Calculated properties

DFT-HSE06 gives tetragonal RuRh2In3 (space group P4/mmm) a density of states within about 0.4 eV of the Fermi energy of 0.236 states/eV per atom and a maximum zone-centre phonon frequency ω_max of the modelled cell of 227.7 cm^-1.
MACE-MPA-0+D3(BJ) (machine-learned potential) predicts that Mg2CdZnO4 (space group Cm) has a shear modulus (VRH average) of 30.41 GPa, a Young's modulus E in the Hill approximation of 83.55 GPa, a VRH Poisson's ratio of 0.374, a longitudinal acoustic velocity (polycrystalline average) of 5.696 km s⁻¹, an aggregate shear-wave velocity V_S of 2.559 km s⁻¹ and a Debye temperature derived from elastic moduli of 365.6 K.
DFT-PBEsol predicts that orthorhombic HgCd2Sn2Te5 (space group Imm2) (on the lattice of HgPb2Sn2Te5) (remark: without LO-TO splitting) has a highest-frequency Γ mode without LO–TO splitting of 106 cm^-1.
r²SCAN+D4 predicts that tetragonal Na2Cd2F4BrCl (space group I4mm) (remark: doubtful) has a hole conductivity effective mass (directional harmonic mean) of 2.161 m_0.
PET-OMat-S (machine-learned potential) gives tetragonal HfZrTi2P2 (space group I4mm) a bulk elastic modulus of 152 GPa.
DFT-HSE06 gives LaYInCd (space group F-43m) an atomic volume of 28.7 Å³/atom.
DFT-PBEsol gives monoclinic Sr2ScNbO6 (space group C2/m) (remark: doubtful) a hole conductivity effective mass (directional harmonic mean) of 2.200 m_0.
MS-PBEl predicts that wurtzite ZnS (space group P63mc) (-1.2% uniaxial strain along [11-20]) has an atomic volume of 19.9 Å³/atom. Measurements on unstrained ZnS (P63mc) find a volume of 19.81 Å³/atom (diffraction).
DFT-PBEsol gives cubic ZrTiZn4 (space group F-43m) a density of states within about 0.2 eV of the Fermi energy of 0.720 states/eV per atom, a spin polarization near the Fermi level of -30.00 %, a shear modulus (VRH average) of 67.53 GPa, a Young's modulus E in the Hill approximation of 170.4 GPa, a c11 of 205.8 GPa and a c12 of 76.14 GPa.
DFT-r2SCAN predicts that hexagonal Hf6PtAl2 (space group P-62m) (-3% biaxial strain in the (11-20) plane, other dimensions held) has a nearest-neighbor distance averaged over all atoms of 2.775 angstrom, a shortest center-to-vertex distance in the Hf coordination polyhedron of 2.658 angstrom and a largest Hf–ligand distance in the first coordination shell of 3.238 angstrom.
r²SCAN+D3(BJ)-ATM predicts that monoclinic HfTi2O6 (space group C2) (remark: doubtful: it includes the strain energy of another functional's geometry) has an enthalpy of formation of -3.41 eV atom⁻¹.
CHGNet 0.3.0 (machine-learned potential) predicts that orthorhombic VIrO4 (space group Cmmm) has an atomic volume of 10.7 Å³/atom.
DFT-PBEsol gives hexagonal Nb2AuC (space group P63/mmc) (remark: without LO-TO splitting) a highest-frequency Γ mode without LO–TO splitting of 662 cm^-1.
DFT-PBEsol predicts that cubic ScZrF6 (space group Fm-3m) has a lowest zone-center optical phonon frequency (negative if imaginary) of 61.09 cm^-1.
M06-SX predicts that Ga3PSb2 (space group I-4m2) (at 0.5 GPa) has a calculated minimum direct energy gap of 0.968 eV.
DFT-HSE06 gives Hf3TiCN3 (space group Pmmm) a Debye temperature derived from elastic moduli of 592.0 K.
DFT-r2SCAN predicts that CrB-type titanium monoboride has a density of states within about 0.4 eV of the Fermi energy of 0.517 states/eV per atom.
DD-RSH-CAM predicts that trigonal SnSSe (space group P3m1) has a calculated energy gap of 1.56 eV. In experiments on SnSSe (alloy, P-3m1), the band gap is 1.59 eV (nanostructure, diffuse reflectance).
HISS gives rhombohedral silver aluminium selenide (space group R-3m) (on the lattice of AgAlS2) a calculated minimum direct energy gap of 2.985 eV. When unstrained AgAlSe2 (I-42d) is measured, the band gap is 2.7 eV (powder, diffuse reflectance).
MACE-MPA-0 (machine-learned potential) predicts that SnGeO3 (space group R3m) has an atomic volume of 14.5 Å³/atom.
DFT-HSE06 gives monoclinic Mg5Y (space group P2/m) a calculated energy gap of 0.00 eV.
DFT-r2SCAN predicts that hexagonal Al5C3N (space group P63mc) (+0.5% uniaxial strain along [11-20]) has a lowest zone-center optical phonon frequency (negative if imaginary) of 84.63 cm^-1, an average ε_∞ of 6.487 and a static refractive index n(0) averaged over directions of 2.547.
PET-OMAD-S (machine-learned potential) gives hexagonal Ti4AuSnC2 (space group P-6m2) a bulk elastic modulus of 146 GPa.
DFT-r2SCAN gives monoclinic Cu2CdSnSSe3 (space group Cm) a shortest center-to-vertex distance in the Cu coordination polyhedron of 2.275 angstrom and a largest Cu–ligand distance in the first coordination shell of 2.448 angstrom.
DFT-r2SCAN predicts that CdGa2O4 (space group P-42m) (remark: doubtful) has a hole conductivity effective mass (directional harmonic mean) of 0.852 m_0.
DFT-PBEsol predicts that CsNCO (space group R3m) has an atomic volume of 26.4 Å³/atom.
DFT-r2SCAN predicts that orthorhombic CaAuLi (space group Imm2) has a unit-cell edge length a of 4.504 angstrom, a cell parameter along the b axis of 7.509 angstrom, a lattice constant c of 7.769 angstrom, a crystal density of 6.168 g/cm3, a nearest-neighbor distance averaged over all atoms of 2.803 angstrom and a shortest center-to-vertex distance in the Li coordination polyhedron of 2.622 angstrom.
DFT-r2SCAN gives rhombohedral LaAlO3 (space group R-3c) (-4.5% biaxial strain in the (0001) plane) a lowest zone-center optical phonon frequency (negative if imaginary) of 154.1 cm^-1, an average ε_∞ of 4.463, a static refractive index n(0) averaged over directions of 2.113 and a Δn (n_e − n_o) of -0.002. As measured, unstrained LaAlO3 (R-3c) has a refractive index of 2 (single crystal, at 611 nm). As measured, unstrained LaAlO3 (perovskite, R-3c) has an electronic permittivity of 4.51 (single crystal, FTIR reflectivity with factorized TO-LO fit).
SCAN predicts that orthorhombic RuGa2 (space group Fddd) (+2% biaxial strain in the (100) plane) (remark: doubtful: the gap is so narrow that the bands may be crossed or inverted) has a calculated minimum direct energy gap of 1.212 eV.
DFT-r2SCAN gives AuCa (space group Cmcm) (remark: doubtful) a mean magnitude of the group velocity on the Fermi surface of 5.364 10⁵ m/s.
DFT-r2SCAN gives tetragonal CaNiPN (space group P4/nmm) a density of states within about 0.2 eV of the Fermi energy of 0.373 states/eV per atom.
DFT-PBEsol gives tetragonal NaAg4I5 (space group I4/mmm) an atomic volume of 27.7 Å³/atom.